Calculated properties

Calculations on fluorite-type NiSi₂ (+2.4% (111) biaxial strain) with HSE06 yield a softest optical mode frequency at q = 0 (negative if unstable) of 278.2 cm^-1.
Calculations on GaB2As3 (Imm2) with PBEsol yield a volume per atom of 16 Å³/atom.
With r2SCAN, we obtain for F6 Li1 Ru1 (P312) (+2% (11-20) biaxial strain) a softest optical mode frequency at q = 0 (negative if unstable) of 118.8 cm^-1.
With r²SCAN+SOC, we obtain for C3 Ge1 Si2 Sn1 Ta1 (Cm) a density of states within about 0.2 eV of the Fermi energy of 0.347 states/eV per atom.
Calculations on Ba4 O3 (P-43m) with r²SCAN+D3(BJ) yield a theoretical E_gap of 0.3 eV.
With MACE-MPA-0 (machine-learned potential), we obtain for Bi1 Cu1 Se1 Te1 (R-3m) a volume per atom of 28 Å³/atom.
Calculations on Ba2Br5 (Ibam) with AM05 yield a theoretical E_gap of 0.0 eV.
With PBEsol, we obtain for K2Li2TiSe4 (C222) a direction-averaged hole mass mh (harmonic mean) of 0.801 m₀, a Hill shear modulus of 8.45 GPa, a Hill-averaged Young's modulus of 21.90 GPa, a Voigt-Reuss-Hill Poisson ratio ν_VRH of 0.295 and a longitudinal wave speed cL in a polycrystal of 3.013 km s⁻¹.
As measured, unstrained CuInTe2 (I-42d) has a volume of 29.33 Å³/atom (diffraction). Calculations on chalcopyrite CuInTe₂ (-0.5% (110) biaxial strain) with PET-OMAD-S (machine-learned potential) yield a volume per atom of 30 Å³/atom.
With HSE06, we obtain for C2 Nb1 V1 (P-6m2) a volume per atom of 12 Å³/atom.
With PBEsol, we obtain for Cr4 Ti1 V1 (F-43m) (lattice parameters set to TiTaCr₄ values) a density of states within about 0.2 eV of the Fermi energy of 0.756 states/eV per atom.
With HSE06, we obtain for HgZn2SeTe2 (Imm2) (+0.5% uniaxial strain along [010]) a theoretical E_gap of 1.0 eV.
With PBEsol, we obtain for Be4 Se1 Te3 (P-4m2) a static k value of 9.
Calculations on F6 Ge2 Ni1 (P-3) with SCAN0 yield a theoretical E_gap of 6.5 eV.
Measurements on VSi2 (P6222) find a resistivity of 59.6 μΩ cm (CrSi2 type, single crystal, in the basal plane, 298 K) and a resistivity of 34.1 μΩ cm (CrSi2 type, single crystal, along c, 298 K). With r2SCAN, we obtain for hexagonal VSi₂ an ab-plane electron-phonon resistivity at room temperature of 68.85 μΩ-cm, a c-axis electron-phonon resistivity at room temperature of 32.98 μΩ-cm, a λ of 0.404 and an electronic mean free path at room temperature of 4.317 nm.
Calculations on Ga1 In2 Na3 O6 (P-31m) (-2% axial strain in the [0001] direction) with r2SCAN (remark: without LO-TO splitting) yield a maximum zone-center phonon frequency (no LO-TO splitting) of 537 cm^-1.